DFT results

wurtzite cadmium selenide (space group P6_3mc)
functional: PW91
bulk modulus: 46 GPa
measured: bulk modulus = 53 GPa

bcc rubidium
functional: PBE+D4
bulk modulus: 3 GPa
measured: bulk modulus = 2.5 GPa (bcc)

ordered Sn0.1Ge0.2Si0.7 (space group R3m)
functional: PET-OMat-S (machine-learned potential)
bulk modulus: 73 GPa

zirconium silicon telluride (space group P4/nmm)
functional: LDA
remark: doubtful: it relaxed to a cell whose proportions differ from the given one's by over 8%
bulk modulus: 67 GPa
measured: bulk modulus = 40.9 GPa (single crystal, high-pressure single-crystal X-ray diffraction)

ordered Ta2.5Nb2.5Ge3 (space group Cm)
functional: PET-OMat-S (machine-learned potential)
bulk modulus: 187 GPa

ScTl3C3 (space group P6_3/mmc)
functional: PET-OMat-S (machine-learned potential)
bulk modulus: 83 GPa

Mn2Fe2Ni (space group Fmm2)
functional: PET-OMat-S (machine-learned potential)
bulk modulus: 157 GPa

Al2AsBi (space group P-4m2), with the lattice vectors of Al2AsSb
functional: SevenNet-0+D3(BJ) (machine-learned potential)
bulk modulus: 70 GPa

Ba3Ti2SnO9 (space group Cm)
functional: MACE-MPA-0 (machine-learned potential)
bulk modulus: 108 GPa

NbTiMo2 (space group Fm-3m)
functional: PBEsol
bulk modulus: 210 GPa

GeSi4C (space group Imm2)
functional: PET-OMat-S (machine-learned potential)
bulk modulus: 101 GPa

AuAg2Cd (space group P3m1)
functional: PET-OMat-S (machine-learned potential)
bulk modulus: 86 GPa

SrCdF4 (space group P4/mmm)
functional: PBE
bulk modulus: 78 GPa

TaRu3 (space group Pm-3m)
functional: r2SCAN
bulk modulus: 301 GPa

CoNiCu2 (space group P4mm)
functional: EAM (force field)
bulk modulus: 137 GPa

GaInAlN3 (space group C2/m)
functional: PET-OMat-S+D3(BJ) (machine-learned potential)
bulk modulus: 193 GPa

ordered InGa0.5Al0.5O3 (space group Cm)
functional: MACE-MPA-0+D3(BJ) (machine-learned potential)
bulk modulus: 105 GPa

VMnB4 (space group Pmmm)
functional: MACE-MPA-0 (machine-learned potential)
bulk modulus: 251 GPa

Na2CdPbO4 (space group I-4m2), at 3 GPa
functional: MACE-MPA-0 (machine-learned potential)
bulk modulus: 90 GPa

FeAlO3 (space group R32)
functional: PBEsol
bulk modulus: 211 GPa

WMo5N6 (space group C2/m)
functional: PET-OMAD-S (machine-learned potential)
bulk modulus: 349 GPa

Cd3Be3SSe5 (space group P3m1)
functional: MACE-MPA-0+D3(BJ) (machine-learned potential)
bulk modulus: 64 GPa

Li4LaNbN4 (space group P2/m)
functional: PET-OMat-S (machine-learned potential)
bulk modulus: 96 GPa

TiRu2Al (space group Fm-3m), with the lattice vectors of TiNi2Al
functional: RPBE
bulk modulus: 290 GPa

Co2PdNi (space group Pmmm)
functional: EAM (force field)
bulk modulus: 166 GPa

GeSi3 (space group P-4m2)
functional: GFN1-xTB (tight binding)
bulk modulus: 81 GPa

Mg3Cu3As4 (space group P-43m)
functional: PBEsol
bulk modulus: 72 GPa

wurtzite magnesium oxide
functional: SevenNet-0 (machine-learned potential)
bulk modulus: 109 GPa
measured: MgO (phase not stated): bulk modulus = 160 GPa (single crystal, adiabatic, Birch-Murnaghan fit, shock-wave Hugoniot)

calcium hexaboride (space group Pm-3m)
functional: PBE
bulk modulus: 149 GPa
measured: bulk modulus = 170 GPa (powder, synchrotron XRD in a diamond anvil cell at room temperature)

lithium rubidium sulfate (space group P6_3)
functional: MACE-MPA-0 (machine-learned potential)
bulk modulus: 35 GPa

Ga2AlP2As (space group P3m1), with the lattice vectors of In2AlP2As
functional: PBEsol
bulk modulus: 37 GPa

Sr2HfSnO6 (space group P4/m)
functional: SevenNet-0 (machine-learned potential)
bulk modulus: 146 GPa